{"formula": "BiSnSbTe4", "case": "two-dimensional structure, +2% uniaxial strain in its plane, at right angles to a shortest lattice vector", "xc": "LDA", "theoretical band gap Eg [eV]": 0.54}
{"formula": "AlGaIn2O6", "sg": "P-6m2", "xc": "PBE", "c33 [GPa]": 274.4, "c44 [GPa]": 97.09, "ν (Hill average)": 0.303, "longitudinal wave speed cL in a polycrystal [km s⁻¹]": 6.833, "shear sound speed (polycrystalline) [km s⁻¹]": 3.634, "Debye temperature (elastic) [K]": 533.5}
{"formula": "Ni4Fe3Mn", "sg": "P2/m", "case": "-1.5% biaxial strain in the (001) plane", "xc": "CHGNet 0.3.0 (machine-learned potential)", "strain energy per atom [meV atom⁻¹]": 2.923, "direction-averaged in-plane stress σip (positive for tension) [GPa]": -2.885}
{"formula": "Co9S8", "sg": "Fm-3m", "case": "-1% uniaxial strain along [001]", "xc": "r2SCAN", "density of states within about 0.4 eV of the Fermi energy [states/eV per atom]": 0.407, "strain energy per atom [meV atom⁻¹]": 0.954, "uniaxial normal stress (compression negative) [GPa]": -2.144}
{"formula": "InBe2N2Cl", "sg": "P-6m2", "xc": "HSE06@PBE", "theoretical direct band gap [eV]": 2.018}
{"formula": "RuTiBa2O6", "sg": "P4/mmm", "case": "-1% biaxial strain in the (001) plane", "xc": "PET-OMat-S (machine-learned potential)", "strain energy per atom [meV atom⁻¹]": 2.507, "direction-averaged in-plane stress σip (positive for tension) [GPa]": -3.143}
{"formula": "Hf3GeO8", "sg": "C2/m", "xc": "PBEsol", "theoretical direct band gap [eV]": 2.421}
{"formula": "wurtzite InN", "xc": "PBE", "incompressibility [GPa]": 113, "experiment": "bulk modulus 125 GPa (wurtzite, X-ray diffraction)"}
{"formula": "Pb3SSe2", "sg": "P-3m1", "xc": "PBEsol", "lowest zone-center optical phonon frequency (negative if imaginary) [cm-1]": 46.40}
{"formula": "CuPt-ordered In0.5Al0.5P", "sg": "R3m", "case": "-4.5% biaxial strain in the (0001) plane, other dimensions held", "xc": "PBE", "lowest zone-center optical phonon frequency (negative if imaginary) [cm-1]": 66.44, "mean high-frequency relative permittivity": 9.144}
{"formula": "AlGaInP3", "sg": "P3m1", "xc": "RPBE", "theoretical band gap Eg [eV]": 0.98}
{"formula": "Sn2CO6", "sg": "C222", "xc": "PBE", "mean atomic volume [Å3/atom]": 16.9}
{"formula": "beta-cristobalite SiO2", "sg": "Fd-3m", "xc": "PBEsol", "theoretical band gap Eg [eV]": 5.43, "experiment": "SiO2 (phase not stated): band gap 9.0 eV (300 K)"}
{"formula": "Al4P2AsSb", "sg": "R3m", "xc": "PBEsol+D3", "remark": "doubtful: the gap is so narrow that the bands may be inverted", "hole conductivity effective mass (directional harmonic mean) [mₑ]": 0.272}
{"formula": "Ga2ScBAs4", "sg": "Pm", "xc": "GLLB-SC", "remark": "doubtful", "hole conductivity effective mass (directional harmonic mean) [mₑ]": 0.658}
{"formula": "TcRbO4", "sg": "I4_1/a", "case": "at 3 GPa", "xc": "BLYP", "CBM effective mass [mₑ]": 2.16}
{"formula": "PtLi2", "sg": "P6_3/mmc", "xc": "PET-OMat-S (machine-learned potential)", "mean atomic volume [Å3/atom]": 13.7, "experiment": "PtLi2 (P6/mmm): volume 13.46 Å³/atom (diffraction)"}
{"formula": "TiN", "sg": "Fm-3m", "case": "on the lattice of ZrN", "xc": "r2SCAN+rVV10", "density of states at the Fermi energy [states/eV per atom]": 0.584, "average electron speed at the Fermi level [10⁵ m/s]": 5.537}
{"formula": "Ga2AlP3", "sg": "P3m1", "xc": "PBE", "incompressibility [GPa]": 79}
{"formula": "NaCl-type ErS", "xc": "r2SCAN", "remark": "not the ground state", "magnetic moment per atom [μB/atom]": 1.22}
{"formula": "Ni3Al2Sb2", "sg": "Cm", "case": "+1.2% shear strain between [001] and [010]", "xc": "PBE", "density of states within about 0.2 eV of the Fermi energy [states/eV per atom]": 0.419, "strain energy per atom [meV atom⁻¹]": 0.488, "shear stress σs [GPa]": 0.789}
{"formula": "SnZn4SiO8", "sg": "F-43m", "xc": "SevenNet-0+D3(BJ) (machine-learned potential)", "mean atomic volume [Å3/atom]": 10.9}
{"formula": "Zr2NCl", "sg": "P-6m2", "xc": "PET-OMat-S (machine-learned potential)", "remark": "without LO-TO splitting", "top zone-centre optical mode [cm-1]": 457}
{"formula": "In2CdTe4", "sg": "Fmm2", "xc": "PET-MAD-S 1.6 (machine-learned potential)", "total energy with respect to the I-4-ordered phase [meV atom⁻¹]": 3.350}
{"formula": "hcp Ir", "case": "at 15 GPa", "xc": "MEAM (force field)", "lowest zone-center optical phonon frequency (negative if imaginary) [cm-1]": 151.3}
{"formula": "PdCoFe2", "sg": "P4/mmm", "xc": "MACE-MPA-0 (machine-learned potential)", "mean atomic volume [Å3/atom]": 12.9}
{"formula": "MoSnS4", "sg": "P2/m", "xc": "r2SCAN+rVV10", "density of states within about 0.2 eV of the Fermi energy [states/eV per atom]": 0.382}
{"formula": "CuNaSe", "sg": "P4/nmm", "xc": "WC", "lowest zone-center optical phonon frequency (negative if imaginary) [cm-1]": 45.07}
{"formula": "V2Ca2O7", "sg": "P-1", "xc": "r2SCAN", "magnetic moment per atom [μB/atom]": 0.00}
{"formula": "Ga4P2AsSb", "sg": "R3m", "xc": "PBEsol+D3(BJ)", "lowest zone-center optical phonon frequency (negative if imaginary) [cm-1]": 40.12}
{"formula": "CoZnO2", "sg": "Cm", "xc": "revPBE", "remark": "doubtful", "density of states within about 0.4 eV of the Fermi energy [states/eV per atom]": 0.177}
{"formula": "TaCoW2", "sg": "F-43m", "case": "+3% biaxial strain in the (001) plane", "xc": "SevenNet-0 (machine-learned potential)", "remark": "not the ground state", "mean atomic volume [Å3/atom]": 15.5}